Computed values

galena (lead sulfide) | PBE0 (remark: of the electrons alone, at long wavelengths) | refractive index 3.54 | double refraction 0.000 [observed: refractive index 3.91]
indium(I) bromide (space group No. 63) | PBE | formation energy per atom -0.69 eV atom⁻¹ [observed: formation enthalpy -175.3 kJ/mol (298.15 K)]
AgNbO3 (space group Pbcm), on the r2SCAN structure | HSE06 | computed minimum direct band gap 3.21 eV [observed: band gap 2.8 eV (polycrystal, UV-vis absorption)]
YNiC₂ (space group No. 38) | r²SCAN | volume 12.1 Å³/atom
antifluorite K2O (space group Fm-3m) | BEEF-vdW | a 6.551 Å [observed: a = 6.449 Å (antifluorite)]
EuCdGeSe₄ (space group No. 40) | rev-vdW-DF2 | a 10.661 Å | cell parameter along the b axis 10.506 Å | c lattice constant 6.713 Å [observed: a = 10.752, b = 10.627, c = 6.674 Å (293 K, X-ray diffraction, on the paper's own axes)]
rock-salt cerium nitride | BLYP | local spin moment on Ce 0.48 μB
YLF (YLF) | LDA | formation energy per atom -4.02 eV atom⁻¹